DFT results

Within DFT (PBEsol), SnHfZn2O6 (R3) is found to have a single-crystal elastic constant C33 of 252.9 GPa, a single-crystal elastic constant C44 of 76.53 GPa, a Hill-averaged Poisson ratio of 0.313, a vL (polycrystal) of 6.158 km s⁻¹, a vt (polycrystal) of 3.211 km s⁻¹ and an elastic-constant Debye temperature TD of 475.5 K. trigonal selenium was studied in DFT-LDA (remark: doubtful: it relaxed to a cell whose proportions differ from the given one's by over 8%), where its single-crystal elastic constant C33 equals 117.9 GPa, its single-crystal elastic constant C44 equals 47.75 GPa, its Hill-averaged Poisson ratio equals 0.235, its vL (polycrystal) equals 3.578 km s⁻¹, its vt (polycrystal) equals 2.106 km s⁻¹ and its elastic-constant Debye temperature TD equals 244.2 K. In the lab, it shows a C33 of 76.1 GPa (trigonal, single crystal, 298 K), a C44 of 18.3 GPa (at room temperature, on a single crystal), a Poisson's ratio of 0.27, a longitudinal speed of sound of 3350 m/s (293 K) and a Debye temperature of 152 K (calorimetric, low-temperature limit). In the lab, Se (amorphous) shows a transverse speed of sound of 0.96 km/s (290 K). AlGaSb2 (R3m) was studied in DFT (PBEsol), where its single-crystal elastic constant C33 equals 103.5 GPa, its single-crystal elastic constant C44 equals 26.36 GPa, its Hill-averaged Poisson ratio equals 0.262, its Vickers hardness (empirical model) equals 4.504 GPa, its vL (polycrystal) equals 4.357 km s⁻¹ and its vt (polycrystal) equals 2.473 km s⁻¹. In the lab, Al0.5Ga0.5Sb (alloy, F-43m) shows a Knoop hardness of 335 kgf/mm² (polycrystal). Within r²SCAN+D3(BJ), GaScAu2O4 (P-3m1) is found to have a single-crystal elastic constant C33 of 439.8 GPa, a single-crystal elastic constant C44 of 21.98 GPa, a Hill-averaged Poisson ratio of 0.362, a vL (polycrystal) of 4.990 km s⁻¹, a vt (polycrystal) of 2.317 km s⁻¹ and an elastic-constant Debye temperature TD of 332.6 K. Within PBE+D3(BJ), GaInAsSb (R3m) is found to have a single-crystal elastic constant C33 of 95.33 GPa, a single-crystal elastic constant C44 of 22.48 GPa, a Hill-averaged Poisson ratio of 0.297, a Vickers hardness (empirical model) of 3.430 GPa, a vL (polycrystal) of 3.812 km s⁻¹ and a vt (polycrystal) of 2.048 km s⁻¹. S (P3121) was studied in DFT (PBE), where its single-crystal elastic constant C33 equals 92.73 GPa, its single-crystal elastic constant C44 equals 0.81 GPa and its Hill-averaged Poisson ratio equals 0.251. Experimentally, S (amorphous, glassy) has a Poisson's ratio of 0.379 (273 K). Within DFT (PBE), greenockite (cadmium sulphide) is found to have a single-crystal elastic constant C33 of 86.01 GPa, a single-crystal elastic constant C44 of 14.92 GPa, a Hill-averaged Poisson ratio of 0.356, a vL (polycrystal) of 4.089 km s⁻¹, a vt (polycrystal) of 1.936 km s⁻¹ and an elastic-constant Debye temperature TD of 218.0 K. As measured, it has a C33 of 94.8 GPa (wurtzite), a C44 of 14.3 GPa (hexagonal, single crystal), a Poisson's ratio of 0.38 (hexagonal, polycrystal, 293 K), a longitudinal speed of sound of 4.24 km/s (wurtzite), a transverse speed of sound of 1.8 km/s (300 K) and a Debye temperature of 215 K (wurtzite, calorimetric, low-temperature limit). Within DFT (PBEsol), Ga2InScO6 (P3m1) is found to have a single-crystal elastic constant C33 of 278.3 GPa, a single-crystal elastic constant C44 of 75.11 GPa, a Hill-averaged Poisson ratio of 0.357, a vL (polycrystal) of 6.692 km s⁻¹, a vt (polycrystal) of 3.156 km s⁻¹ and an elastic-constant Debye temperature TD of 467.5 K. Mg2SSe (R3m) was studied in DFT (PBEsol), where its single-crystal elastic constant C33 equals 87.03 GPa and its single-crystal elastic constant C44 equals 14.01 GPa. BiSbSTe2 (R3m) was studied in optB88-vdW, where its single-crystal elastic constant C33 equals 31.88 GPa, its single-crystal elastic constant C44 equals 16.31 GPa and its Hill-averaged Poisson ratio equals 0.249. SnSi5 (I-4m2) was studied in DFT (PBEsol), where its single-crystal elastic constant C33 equals 131.9 GPa and its single-crystal elastic constant C44 equals 60.58 GPa. w-boron nitride (P63mc) was studied in DFT-LDA, where its single-crystal elastic constant C33 equals 1092 GPa, its single-crystal elastic constant C44 equals 343.7 GPa, its Hill-averaged Poisson ratio equals 0.125, its Vickers hardness (empirical model) equals 60.79 GPa, its vL (polycrystal) equals 16.23 km s⁻¹ and its vt (polycrystal) equals 10.63 km s⁻¹. Experimentally, BN (P63mc) has a Knoop hardness of 33.34 GPa (wurtzite), a longitudinal speed of sound of 16000 m/s (wurtzite, orientational average, inelastic X-ray scattering) and a transverse speed of sound of 11450 m/s (wurtzite, orientational average, inelastic X-ray scattering). Experimentally, BN (cubic, F-43m) has a Poisson's ratio of 0.15.